First-principles data

Tl6SI4 (P4/mnc) was studied in vdW-DF-cx, where its cell volume per atom equals 35.7 Å^3/atom. Experimentally, it has a volume of 36.69 Å³/atom (293 K, diffraction).

Within vdW-DF2, C14 LaOs2 is found to have a cell volume per atom of 21.1 Å^3/atom. Measurements on LaOs2 (Fd-3m) find a volume of 19.29 Å³/atom (diffraction).

Within r²SCAN, bismuth tellurium iodide (P3m1) is found to have a cell volume per atom of 40.5 Å^3/atom.

Within PBE+D3, BaTiSi3O9 (P-6c2) is found to have a cell volume per atom of 13.5 Å^3/atom. As measured, it has a volume of 13.31 Å³/atom (diffraction).

Cs2CdGe3S8 (P212121) was studied in revPBE (remark: it relaxed far from the starting structure), where its cell volume per atom equals 35.5 Å^3/atom. Experiment gives it a volume of 28.32 Å³/atom (293 K, diffraction).

Within B3LYP, Ta4AlC3 (P6_3/mmc) is found to have a cell volume per atom of 12.9 Å^3/atom. When it is measured, the volume is 12.64 Å³/atom (293 K, diffraction).

PtHg (P4/mmm) was studied in BEEF-vdW, where its cell volume per atom equals 18.7 Å^3/atom. In experiments on it, the volume is 16.88 Å³/atom (diffraction).

yellow indium monochloride was studied in PET-OMATPES (a learned potential that was trained on r2SCAN), at its own relaxed structure and not DFT's, where its cell volume per atom equals 29.6 Å^3/atom. Measurements on it find a volume of 29.56 Å³/atom (diffraction).

Within HSE, CdSiP2 (I-42d) is found to have a cell volume per atom of 21.2 Å^3/atom.

Tl2SnS3 (C2/m) was studied in OFR2, where its cell volume per atom equals 27.1 Å^3/atom. In the lab, it shows a volume of 27.15 Å³/atom (diffraction).

Within r2SCANh, β-gallium sesquiselenide (Cc) is found to have a cell volume per atom of 25.1 Å^3/atom. As measured, it has a volume of 24.56 Å³/atom (diffraction).

Within MACE-MPA-0 (a learned potential that was trained on PBE), at its own relaxed structure and not DFT's, B2 NiGa is found to have a cell volume per atom of 12.4 Å^3/atom. Measurements on it find a volume of 12.02 Å³/atom (diffraction).

Within HSEsol, strontium gallate (P2_1/c) is found to have a cell volume per atom of 14.0 Å^3/atom. When SrGa2O4 (P21/c) is measured, the volume is 14.42 Å³/atom (diffraction).

Within AM05, orthorhombic SrPbO3 (Pnma) is found to have a cell volume per atom of 14.8 Å^3/atom. In the lab, it shows a volume of 14.54 Å³/atom (diffraction).

Within PBE+D3, CsHoZnTe3 (Cmcm) is found to have a cell volume per atom of 34.8 Å^3/atom. In experiments on it, the volume is 35.31 Å³/atom (153 K, diffraction).

Within rVV10, orthorhombic Ag8SiS6 (remark: it relaxed far from the starting structure) is found to have a cell volume per atom of 20.5 Å^3/atom. As measured, it has a volume of 19.59 Å³/atom (diffraction).